First-principles data

DFT-r2SCAN gives TiNbO4 [Cmmm] a maximum local moment m_max of 0.29 μ_B, a saturation magnetisation μ_0M_s of 0.15 T, an absolute spin polarisation at the Fermi level of 72 % and an energy of the lowest non-ferromagnetic order relative to the ferromagnetic state of 11 meV per magnetic atom.
DFT-r2SCAN predicts that the (01-15) surface plane of TiVI6 [R3] (remark: may be polar) has a surface energy γ of 0.11 J m-2.
DFT (LDA) gives Lu2Ge2O7 [C2/m] a V/N of 13.1 A^3/atom. Measurements on Lu2Ge2O7 (P41212) find a volume of 12.43 Å³/atom (diffraction).
DFT-PBEsol gives W15Mo16Fe [F-43m] a V/N of 15.4 A^3/atom.
DFT-r2SCAN predicts that the (10-3) surface plane of CsC2N5 [C2/c] has a surface energy γ of 0.10 J m-2.
DFT-r2SCAN gives Y10Sn4C3 [I4/mmm] an elastic shear modulus of 54 GPa and a Young's modulus of elasticity of 133 GPa.
DFT-r2SCAN gives ScMn2B2 [I4/mmm] a mass density of 5.33 g/cm3, a ΔE vs. competing phases of 53 meV atom⁻¹, a crystal binding energy relative to isolated atoms of 5.06 eV per atom and an electronic DOS g(EF) of 0.39 per eV per atom.
RPBE predicts that the (201) surface plane of HoRhSb [Pnma] (remark: on (201), next to Ho, Rh and Sb) has a DFT-RPBE N2 dissociation barrier starting from the gas-phase molecule of 0.63 eV, a dissociation barrier of adsorbed N2 (RPBE) of 1.34 eV, a N2 dissociation TS energy (RPBE) of 0.629 eV and a final-state energy EFS for N2 dissociation (adjacent fragments, RPBE) of -0.59 eV.